First-principles data

crystal  space group  system  theory  volume per atom [Å³ per atom]  lab value
BiNi2Y5  I4/mcm  +1.2% (001) biaxial strain  GGA-PBEsol  24  -
Mg2ScTa  Pmm2  +2.4% biaxial strain in the (001) plane  PET-OMat-S (machine-learned potential)  22  -
SnGe3S4  Pm  -  LDA  20  -
TiS2  P-3m1  -  LDA  17  volume 18.96 Å³/atom (diffraction)
Ru5Si3  Pbam  -  GGA-PBEsol  13  -
Bi2Cu3Ag3  Pmm2  +3% (001) biaxial strain  PET-MAD-S 1.6 (machine-learned potential)  19  -
VNb5N3  Cm  +0.75% (001) biaxial strain  PET-MAD-S 1.6 (machine-learned potential)  13  -
AlInCu2O4  P2/m  -  GGA-PBE  12  -
WSSe  P-3m1  +1.2% biaxial strain in the (0001) plane  PBE+D3(BJ)  19  -
TiHfPb2O6  Pmm2  -  SevenNet-l3i5 (machine-learned potential)  14  -
SrTi2HfO6  R32  -  GGA-PBE  12  -
Ga2Sc8LuYN12  C2/m  -  PET-OMat-S (machine-learned potential)  12  -